Calculated properties

At the PET-OMAD-S (machine-learned potential) level, CuCsClI [P4/mmm] (remark: without LO-TO splitting) shows a top optical phonon of 285 cm-1.
At the HSE level, CuMnO2 [C2/m, No. 12] (applied [001]–[010] shear of +3.6%) (remark: not the ground state) shows a largest spin moment on one atom of 3.349 μB. In the lab, unstrained CuMnO2 (C2/m) shows an ordered moment of 3.03 μB (for Mn, 4 K, neutron powder diffraction).
At the GW (G₀W₀@LDA) level, rhombohedral barium titanate (+3% biaxial strain in (0001), no Poisson relaxation) shows a calculated band gap of 4.59 eV. In experiments on unstrained BaTiO3 (P4mm), the band gap is 3.2 eV.
According to r²SCAN+SOC, CrMoN2 [P-3m1, No. 164] (-1.5% equibiaxial strain in (0001)) (remark: doubtful) has a density of states within about 0.2 eV of the Fermi level of 0.625 states/eV per atom and a mean Fermi velocity of 4.761 10⁵ m/s.
At the GGA-PBEsol level, Ta [Im-3m] shows a density of states within about 0.2 eV of the Fermi level of 1.306 states/eV per atom, a mean Fermi velocity of 6.127 10⁵ m/s, a shear modulus (Hill average) of 70.36 GPa, a Young's modulus (Hill average) of 189.8 GPa, an elastic constant C11 of 291.1 GPa and an elastic constant C12 of 168.5 GPa. Measurements on Ta (Im-3m) find a shear modulus of 70 GPa, a Young's modulus of 186 GPa (wire), a C11 of 260.9 GPa (single crystal, 298 K) and a C12 of 157.4 GPa (single crystal, 300 K, adiabatic).
At the LDA level, ordered MoSSe0.5Te0.5 [P3m1, No. 156] (-0.5% equibiaxial strain in (0001)) (remark: without LO-TO splitting) shows a top optical phonon of 441 cm-1.
At the LDA level, Ga3AlN2AsP [Cm, No. 8] (remark: doubtful) shows a density of states within about 0.2 eV of the Fermi level of 0.093 states/eV per atom.
At the LDA (VWN) level, rock-salt tantalum carbide (under an applied pressure of 3 GPa) shows a density of states within about 0.2 eV of the Fermi level of 0.313 states/eV per atom and a mean Fermi velocity of 9.569 10⁵ m/s.
According to GFN1-xTB (tight binding), ordered Si0.5Ge0.5 [P63/mmc, No. 194] (-1.2% uniaxial deformation along [11-20]) has a volume of 23.0 Å³/atom.
According to LDA, CaPbSe2 [R-3m, No. 166] has an elastic Debye temperature of 253.1 K.
At the MACE-MPA-0 (machine-learned potential) level, PdNiSi2 [Pm, No. 6] (remark: without LO-TO splitting) shows a top optical phonon of 366 cm-1.
According to r²SCAN, B5NP2As2 [R3m, No. 160] has an energy of formation of -0.13 eV/atom.
At the HSE level, CdZnO2 [P3m1] (at 10 GPa) shows a calculated band gap of 1.49 eV.
According to GGA-PBE, ordered Zr0.5Ti0.5Si [Pmn21, No. 31] (-1.6% equibiaxial strain in (001)) has a longest distance from Zr to its first shell of neighbours of 2.932 Å and a strain normal to the (001) plane of 0.838 %.
At the WC level, a freestanding sheet of ZrSnS4 (in-plane strain: +1%, biaxial) (remark: doubtful: the gap is so narrow that the bands may be inverted) shows a mean electron mass of 0.40 m_e.
According to GFN1-xTB (tight binding), a freestanding sheet of boron nitride (in-plane strain: +0.75%, biaxial) has an energy relative to the unstrained cell of 3.424 meV/atom and a mean in-plane stress, positive in tension of 2.645 N/m.
According to PBE+D4, MgHgS2 [P-4m2] has an energy of formation of -0.86 eV/atom.
At the LDA level, HfSiC2 [P63mc, No. 186] (+1% equibiaxial strain in (0001)) shows an energy relative to the unstrained cell of 2.720 meV/atom and a mean in-plane stress, positive in tension of 3.416 GPa.
According to SCAN, ε-Cu3Sb [Pmmn] has a density of states within about 0.2 eV of the Fermi level of 0.254 states/eV per atom.
According to GGA-PBEsol, K2HF [P4/mmm, No. 123] (remark: doubtful) has a mean electron mass of 0.73 m_e.
At the GGA-PBE level, wurtzite GaP [P63mc] (remark: without LO-TO splitting) shows a top optical phonon of 354 cm-1. Experimentally, GaP (zinc blende, F-43m) has a highest zone-centre phonon of 367.3 cm⁻¹ (300 K, Raman scattering).
At the HSE06@PBE level, rock-salt lithium fluoride (+1.6% [001] uniaxial strain, lateral dimensions fixed) shows a calculated band gap of 11.29 eV. As measured, unstrained LiF (Fm-3m) has a band gap of 13.6 eV (direct).
According to GFN1-xTB (tight binding), ordered Si0.5Sn0.5 [Cm, No. 8] (-1% equibiaxial strain in (001)) has an energy relative to the unstrained cell of 1.631 meV/atom and a mean in-plane stress, positive in tension of -0.953 GPa.
According to GGA-PBE, zircon-type lutetium phosphate [I41/amd, No. 141] has a density of 6.312 g/cm³, a mean distance to the nearest neighbour of 1.678 Å, a lattice constant a of 6.883 Å, a lattice constant c of 5.997 Å and a mean distance from the Lu site to its 8 nearest neighbours of 2.323 Å. Experimentally, it has a density of 6.5 g/cm³ (single crystal, Ce-activated) and a = 6.79, c = 5.956 Å (298 K, diffraction).